| Formula | Symmetry | Theory | Mean atomic volume of the structure optimised with a machine-learned potential and not with DFT [Å³ per atom] | MLFF formation energy E_form of the MLFF-optimised structure without DFT re-optimisation [eV per atom] | ΔE_MLIP vs. competing phases (MLIP-relaxed, not DFT-relaxed) [meV atom⁻¹] | experimental value |
|---|---|---|---|---|---|---|
| YCo2Si | Pnma | a learned potential, on a structure that the potential relaxed and DFT didn't | 14.85 | -0.494 | 101 | - |
| Ca2Al3Si5 | Pm, No. 6 | a learned potential, on a structure that the potential relaxed and DFT didn't | 20.56 | -0.229 | 75 | - |
| ZrNb2N | P4/nmm, No. 129 | a learned potential, on a structure that the potential relaxed and DFT didn't | 14.94 | -0.940 | 16 | - |
| FeBe2AlB2 | Imm2, No. 44 | a learned potential, on a structure that the potential relaxed and DFT didn't | 7.82 | -0.074 | 130 | - |
| MgAu2O4 | P-1 | a learned potential, on a structure that the potential relaxed and DFT didn't | 12.68 | -0.850 | 101 | - |
| Sr3N10H8 | Pbam | a learned potential, on a structure that the potential relaxed and DFT didn't | 12.81 | -0.372 | 122 | - |
| Ba3GaO2Se2F | Pnma, No. 62 | a learned potential, on a structure that the potential relaxed and DFT didn't | 23.90 | -2.574 | 207 | - |
| Ba4Zn10SiP12 | I-43m, No. 217 | a learned potential, on a structure that the potential relaxed and DFT didn't | 19.96 | -0.580 | 120 | - |
| Ag2SiO3 | P6_3/m, No. 176 | a learned potential, on a structure that the potential relaxed and DFT didn't | 16.53 | -1.573 | 64 | Ag2SiO3 (P212121): volume 13.35 Å³/atom (diffraction) |
| Hf6Te2S | P-3m1, No. 164 | a learned potential, on a structure that the potential relaxed and DFT didn't | 21.94 | -0.700 | 116 | - |
| HfBe2C2 | P-3m1, No. 164 | a learned potential, on a structure that the potential relaxed and DFT didn't | 9.16 | -0.589 | 65 | - |
| W2Tc4Be | I4/mmm | a learned potential, on a structure that the potential relaxed and DFT didn't | 13.99 | 0.010 | 124 | - |